Computed values

Task: estimate the DFT-r2SCAN result for orthorhombic PbTi₂SnO₆ (#38).
Answer: lattice constant a 3.819 Å, lattice constant b 7.607 Å, density 6.397 g/cm³, mean distance to the nearest neighbour 1.965 Å, shortest distance from O to its first shell of neighbours 1.723 Å and longest distance from O to its first shell of neighbours 2.023 Å

Q: What does DFT-HSE06 give for KNa2VO4 (I-42m) (at 2.5 GPa)?
A: The theoretical band gap is 5.58 eV.

Task: estimate the MS2 result for Mg2SeTe (P4/mmm).
Answer: hole mass (harmonic mean over directions) 0.378 m_e

Task: estimate the HISS result for alpha-titanium (#194) (+2% uniaxial strain parallel to [0001]).
Answer: theoretical band gap 0.00 eV
As measured, unstrained Ti (P63/mmc) has a band gap of 0 eV (a metal, no gap).

Q: What does HSE12 give for monoclinic CoPt₂Cu (#12)?
A: The density of states within about 0.4 eV of the Fermi level is 0.319 states/eV per atom, the spin polarisation near the Fermi level is -18.00 % and the largest spin moment on one atom is 2.433 μB.

Q: What does DFT-r2SCAN give for tetragonal Ga₇NAs₆ (#119)?
A: The lowest optical phonon at the zone centre (negative if imaginary) is 49.74 cm⁻¹.

Task: estimate the DFT-HSE06 result for triclinic In₂AlGa₃Sb₆ (#1) (remark: doubtful: it includes the strain energy of another functional's geometry).
Answer: formation energy -0.24 eV per atom

Q: What does DFT-HSE06 give for cubic Ba₃ZnO (#221)?
A: The lowest optical phonon at the zone centre (negative if imaginary) is 32.84 cm⁻¹.

Q: What does DFT-r2SCAN give for cubic ZrPtPdMg (#216)?
A: The density of states within about 0.2 eV of the Fermi level is 0.577 states/eV per atom, the mean Fermi velocity is 5.820 10⁵ m/s, the Drude plasma energy (mean over directions) is 5.504 eV and the resistivity times mean free path, ρλ (mean over directions) is 9.684 10⁻¹⁶ Ω m².

Q: What does DFT-r2SCAN give for cubic ordered CsSr₀.₅Ca₀.₅I₃ (#225)?
A: The formation energy is -2.00 eV per atom.

Task: estimate the DFT-PBEsol result for monoclinic Ca₅As₅P₃ (#8).
Answer: hole mass (harmonic mean over directions) 0.506 m_e, shear modulus (Hill average) 34.71 GPa, Young's modulus (Hill average) 84.73 GPa, highest zone-centre vibration of the computed cell 451.3 cm⁻¹, energy of mixing from Ca5P8 and Ca5As8 in the C2/m structure -15.78 meV/atom and Poisson's ratio (Hill average) 0.221

Task: estimate the DFT-r2SCAN result for hexagonal WPt₅ (#189) (at p = 1.5 GPa).
Answer: density of states within about 0.2 eV of the Fermi level 1.029 states/eV per atom

Q: What does r²SCAN-L give for tetragonal In₂AlN₃ (#119) ((001) plane strained biaxially by +1.5%)?
A: The volume is 13.9 Å³ per atom.

Task: estimate the DFT-PBEsol result for polar orthorhombic hafnium oxide (#29) ((100) plane strained biaxially by +2%).
Answer: energy relative to the unstrained cell 12.00 meV/atom and mean in-plane stress, positive in tension 8.680 GPa

Task: estimate the DFT (LDA) result for trigonal potassium sulfite (#164).
Answer: volume 16.3 Å³ per atom

Task: estimate the DD-PBE0 result for 3R-ScCuO₂.
Answer: theoretical smallest direct gap 3.655 eV
As measured, it has an optical gap of 3.88 eV (3-layer polytype, powder, UV-vis absorption spectra).

Task: estimate the DFT-r2SCAN result for hexagonal LaNi₃Cu₂ (#191).
Answer: lattice constant a 5.045 Å, lattice constant c 3.931 Å, density 8.470 g/cm³, mean distance to the nearest neighbour 2.524 Å and mean distance from Ni to its 8 nearest neighbours 2.485 Å

Task: estimate the HSE06+D3 result for ICl (Cmcm) (remark: without LO-TO splitting).
Answer: highest zone-center phonon frequency 282 cm⁻¹

Task: estimate the DFT-PBEsol result for RbSc2F7 (Cmmm).
Answer: formation energy -3.78 eV per atom

Q: What does vdW-DF-C09 give for trigonal ScGaAlN₃ (#156) ((0001) plane strained biaxially by -1.5%)?
A: The theoretical smallest direct gap is 1.907 eV.

Task: estimate the DFT-r2SCAN result for LaPdGaN (P4/nmm).
Answer: resistivity from phonons at 300 K (in the basal plane) 25.11 μΩ cm, resistivity from phonons at 300 K (along c) 42.15 μΩ cm, electron-phonon coupling constant λ 0.556 and electrons' mean free path at 300 K 7.186 nm

Task: estimate the r²SCAN+D3(BJ) result for tetragonal ordered ZrTiSi₀.₂₅Ge₀.₇₅ (#107).
Answer: formation energy -0.85 eV per atom

Q: What does DFT-r2SCAN give for rhombohedral Ba₂CoGa (#160) (+1% uniaxial strain parallel to [112̄0])?
A: The density of states within about 0.2 eV of the Fermi level is 1.190 states/eV per atom, the energy relative to the unstrained cell is 0.085 meV/atom and the uniaxial stress, positive in tension is 0.109 GPa.

Q: What does PET-OMAD-S (machine-learned potential) give for In2GaBAs4 (Pmm2)?
A: The lowest optical phonon at the zone centre (negative if imaginary) is 53.44 cm⁻¹, the mean lattice thermal conductivity at 300 K is 11.80 W/(m K) and the mean lattice thermal conductivity at 300 K with a single isotope of each element is 11.89 W/(m K).